Calculated properties

MACE-MPA-0 (machine-learned potential) predicts that cubic TiMo$_3$ (space group Fm$\bar{3}$m, no. 225) (+3% (111) biaxial strain) has an E$_{strained}$ − E$_{unstrained}$ of 23.67 meV per atom and an average in-plane stress (tensile positive) of 8.154 GPa.
DFT-PBEsol gives tetragonal W$_4$Fe$_5$Ge (space group P4/mmm, no. 123) (remark: doubtful: two programs disagree under PBEsol) a RI at 589 nm of 3.815, a k (589 nm) of 3.720 and a k (193 nm) of 2.852.
optB86b-vdW gives CaBeZn2S4 (space group I-42m) (remark: doubtful: it includes the strain energy of another functional's geometry) a formation enthalpy of -1.23 eV atom⁻¹.
DFT-PBEsol predicts that tetragonal TiFeCoSi (space group P4$_2$22, no. 93) has a mean atomic volume of 11.4 Å3/atom.
DFT-HSE06 gives cubic ScRu$_2$ (space group Fd$\bar{3}$m, no. 227) a calculated E$_g$ of 0.00 eV. As measured, ScRu2 (C14, P63/mmc) has a band gap of 0 eV (a metal, no gap).
DFT-HSE06 gives hexagonal Sc$_7$P$_3$ (space group P6$_3$mc, no. 186) a N(E) within ~0.4 eV of E$_F$ of 0.599 states/eV per atom.
MACE-MPA-0 (machine-learned potential) gives Nb4ZnC2As (space group P-6m2) (-1.5% biaxial strain in the (0001) plane) an E$_{strained}$ − E$_{unstrained}$ of 5.359 meV per atom and an average in-plane stress (tensile positive) of -3.968 GPa.
r²SCAN+D3(BJ) predicts that Bi2SbTe3 (space group P-3m1) (-4.5% uniaxial strain along [0001]) has a unit-cell edge length a of 4.439 Å, a lattice constant c of 23.39 Å, a ρ of 7.677 g cm⁻³, a mean NN distance of 3.074 Å, a shortest Te–X distance (X in the first shell) of 3.060 Å and a maximum first-shell bond length around tellurium of 3.247 Å.
PET-OMat-S (machine-learned potential) predicts that hexagonal IrSn$_8$ (space group P$\bar{6}$2m, no. 189) has a K$_0$ of 38 GPa.
WC gives CoZn6Pd (space group P4/mmm) (at 20 GPa) a N(E) within ~0.2 eV of E$_F$ of 0.456 states/eV per atom.
DFT-PBEsol predicts that monoclinic NiGe (space group C2/m, no. 12) has a N(E) within ~0.2 eV of E$_F$ of 0.388 states/eV per atom.
DFT-PBEsol predicts that monoclinic SrRu$_2$GeAs (space group Cm, no. 8) (remark: doubtful: it relaxed to a cell whose proportions differ from the given one's by over 8%) has a calculated E$_g$ of 0.00 eV.
DFT-r2SCAN gives monoclinic ordered ScTa$_{0.5}$Nb$_{0.5}$O$_4$ (space group P2, no. 3) an avg. NN distance at the Sc site (6 neighbors) of 2.124 Å.
PET-OMAD-S (machine-learned potential) gives Sn3Ge3STe5 (space group Cm) a G$_{Hill}$ of 19.41 GPa, a Young's modulus (Voigt–Reuss–Hill average) of 49.24 GPa, a VRH Poisson's ratio of 0.269, a polycrystalline longitudinal elastic wave velocity v$_l$ of 3.129 km/s, a speed of sound (shear waves, polycrystal) of 1.760 km/s and an elastic Debye temperature θ$_D$ of 193.2 K.
HSEsol gives trigonal ordered In$_{0.25}$Ga$_{0.75}$P (space group P3m1, no. 156) ((10$\bar{1}$0) biaxial strain, ε$_∥$ = -3%, ε$_⊥$ = 0) a calculated E$_g$ of 1.48 eV.
DFT-HSE06 gives tetragonal LiGaS$_2$ (space group I$\bar{4}$2d, no. 122) a calculated min. direct gap of 4.252 eV and a hole eff. mass (directional harmonic avg.) of 0.601 m₀. Experiment gives LiGaS2 (orthorhombic Pna21) a band gap of 4.15 eV (single crystal, optical absorption).